Computed values

At the DFT (PBEsol) level, rock-salt YBi (space group Fm-3m) shows a lattice parameter a of 6.238 Å, a D_calc of 8.149 g/cm^3, a mean distance to the closest neighbouring atom of 3.119 Å and an Y–neighbour distance averaged over the 6 closest atoms of 3.119 Å. Experimentally, it has a = 6.261 Å.
At the DFT (r2SCAN) level, an oxygen dopant on a sulfur site (3-fold site) in Ir3S8 (space group R-3) (1-in-24 replacement) shows a lattice parameter a of 7.971 Å, a lattice constant c of 9.902 Å, a mean distance between the dopant and its 3 nearest neighbours of 2.213 Å and a ΔV/V (per-atom volumes) of -1.291 %.
At the DFT (r2SCAN) level, a chlorine dopant on an oxygen site (site 2 of 5) in ordered Mg0.2Zn0.8O (space group R3m) (1-in-20 replacement) shows a lattice parameter a of 3.261 Å, a lattice constant c of 39.99 Å, a mean distance between the dopant and its 4 nearest neighbours of 2.364 Å and a ΔV/V (per-atom volumes) of 3.471 %.
At the hybrid DFT (HSE06) level, BaN3Cl (space group P21/m) shows a lattice parameter a of 5.605 Å, a unit-cell parameter b of 4.531 Å, a lattice constant c of 7.915 Å, a D_calc of 3.619 g/cm^3, a mean distance to the closest neighbouring atom of 1.918 Å and a β (conventional cell) of 101.3 deg.
At the DFT (r2SCAN) level, Ca4MgIn3 (space group R-3m) shows a lattice parameter a of 5.455 Å and a lattice constant c of 26.76 Å.
At the DFT (r2SCAN) level, a germanium dopant on a gallium site in ordered YCu2Ga0.5Al1.5 (space group P-4m2) (1-in-4 replacement) shows a lattice parameter a of 4.093 Å, a lattice constant c of 10.14 Å, a mean distance between the dopant and its 4 nearest neighbours of 2.454 Å and a ΔV/V (per-atom volumes) of -0.127 %.
According to DFT (r2SCAN), an antimony dopant on a bismuth site in LaCu2BiO2Se2 (space group P4mm) (1-in-4 replacement) has a lattice parameter a of 3.979 Å, a lattice constant c of 8.915 Å, a mean distance between the dopant and its 4 nearest neighbours of 2.157 Å and a ΔV/V (per-atom volumes) of -0.571 %.
At the DFT (r2SCAN) level, La4Sn2O (space group I4/mmm) shows a lattice parameter a of 4.869 Å, a lattice constant c of 17.67 Å, a D_calc of 6.415 g/cm^3, a mean distance to the closest neighbouring atom of 2.868 Å and a minimum distance between any two atoms of 2.434 Å.